Simulation summary

Within GGA-PBE, LiH in Fm-3m (+2% uniaxial strain along [111], other dimensions held) is found to have an average nearest-neighbor distance ⟨dNN⟩ of 2.014 angstrom, a minimum first-shell distance around H of 2.014 angstrom and a d_max from H to its first coordination shell of 2.014 angstrom.

B13N2 in R-3m (at 8 GPa) was studied in GGA-PBEsol, where its density of electronic states g(E) within roughly 0.4 eV on either side of the Fermi level equals 0.174 states/eV per atom.

Ta2NbWCo12 in I4/mmm (+0.8% biaxial strain in the (001) plane) was studied in GGA-PBEsol, where its a-axis length equals 7.228 angstrom, its unit-cell parameter c equals 7.113 angstrom, its volumetric mass density equals 12.03 g/cm³, its average nearest-neighbor distance ⟨dNN⟩ equals 2.519 angstrom, its minimum first-shell distance around Ta equals 2.540 angstrom and its d_max from Ta to its first coordination shell equals 2.557 angstrom.

In2NAs in R3m (-3% biaxial strain in the (0001) plane, other dimensions held) was studied in GGA-PBE, where its calculated electronic band gap equals 0.00 eV.

NbRu2Ti in Fm-3m was studied in PET-MAD-S 1.6 (machine-learned potential) (remark: without LO-TO splitting), where its highest optical phonon frequency at Γ equals 247 cm^-1.

C2SiZr in P3m1 (biaxial ε∥ = +0.8%, (0001) plane) was studied in HSE06@PBE, where its calculated electronic band gap equals 1.66 eV.

Within CHGNet 0.3.0 (machine-learned potential), hexagonal diamond Si in P63/mmc (+2.4% uniaxial strain along [1-100], other dimensions held) (remark: without LO-TO splitting) is found to have a highest optical phonon frequency at Γ of 375 cm^-1. When unstrained Si (4-layer polytype, P63/mmc) is measured, the highest zone-centre phonon is 516 cm⁻¹ (powder, Raman at room temperature).

Within DFT-LDA, Al3InP4 in R3m (biaxial ε∥ = +1.5%, (10-10) plane) is found to have a calculated electronic band gap of 0.98 eV.

8H-SZn was studied in DFT-LDA, where its mean atomic volume equals 19.0 Å³ per atom. As measured, it has a volume of 19.71 Å³/atom (8-layer polytype, diffraction).

Within MACE-MPA-0 (machine-learned potential), CsSi in I41/acd (biaxial ε∥ = +1.5%, (100) plane) is found to have a mean atomic volume of 40.0 Å³ per atom. In the lab, unstrained CsSi (P-43n) shows a volume of 38.53 Å³/atom (293 K, diffraction).

Within GGA-PBEsol, NaBiTe2 in R-3m is found to have a formation energy of -0.52 eV/atom.

Within HSE, Cl6Rb2SbTl in Fm-3m is found to have a calculated minimum vertical band gap of 1.758 eV.